DFT results

formula; space group; system; observed; functional; remark; result
AgScBi2O7; I-4m2; at 2.5 GPa; -; AM05; -; volume 15.2 Å³/atom
Pb3Ti2SnO9; Pm, monoclinic; uniaxial [010] strain of +0.8%; -; GGA-PBE; -; "longest distance from Pb to its first shell of neighbours 2.956 Å; mean transverse strain -0.402 %"
2H-Si0.5Ge0.5; -; (0001) in-plane biaxial strain of +2%; -; Tersoff (force field); -; lowest optical phonon at the zone centre (negative if imaginary) 121.1 cm⁻¹
Mg2SO; P4/mmm, tetragonal; (001) in-plane biaxial strain of +1%; -; HSE06@PBE; -; calculated smallest direct gap 4.554 eV
NaLiFe2P2; P4mm, tetragonal; (001) in-plane biaxial strain of -0.5%; -; SCAN; -; density of states within about 0.2 eV of the Fermi level 0.408 states/eV per atom
body-centered tetragonal zinc(II) oxide; -; -; -; GGA-PBEsol; -; energy relative to the zinc blende structure 24.65 meV/atom
FeNi2TeO6; R3, rhombohedral; -; -; GGA-PBE; not the ground state; formation energy -0.87 eV/atom
TiRuV4W2O20; Pm, monoclinic; uniaxial [001] strain of +1.2%; -; GGA-PBE; -; "energy relative to the unstrained cell 0.684 meV/atom; uniaxial stress, positive in tension 1.171 GPa"
TiWCo3Ni3; Pmm2, orthorhombic; -; -; LDA; doubtful: it includes the strain energy of another functional's geometry; formation energy -0.27 eV/atom
TaSi3C3Sn; Pmm2, orthorhombic; -; -; PET-OMAD-S (machine-learned potential); without LO-TO splitting; highest zone-center phonon frequency 1092 cm-1
zirconium monochloride (ZrCl); P6_3mc, hexagonal; -; ZrCl (R-3m): volume 22.37 Å³/atom (diffraction); LDA; -; volume 19.2 Å³/atom
PdAuAl4; R-3m, rhombohedral; 7.5 GPa; -; GGA-PBEsol; -; density of states within about 0.2 eV of the Fermi level 0.328 states/eV per atom
TaNbC2; Pmm2; -; -; MACE-MPA-0 (machine-learned potential); -; energy relative to the P-6m2 order -13.26 meV/atom
lutetium tantalate (LuTaO4); Pc, monoclinic; -; LuTaO4 (phase not stated): density 9.75 g/cm³; GGA-PBEsol; -; "lattice constant a 5.165 Å; lattice constant b 5.083 Å; lattice constant c 5.529 Å; density 9.651 g/cm³; mean distance to the nearest neighbour 1.958 Å; β of the conventional cell 95.40 °"
MoMn; P4/mmm, tetragonal; -; -; GGA-PBE; -; "density of states within about 0.4 eV of the Fermi level 1.284 states/eV per atom; largest spin moment on one atom 0.983 μB"
Li2LuCl5; I4/m, tetragonal; uniaxial [110] strain of -0.75%; -; GGA-PBE; -; calculated band gap 4.86 eV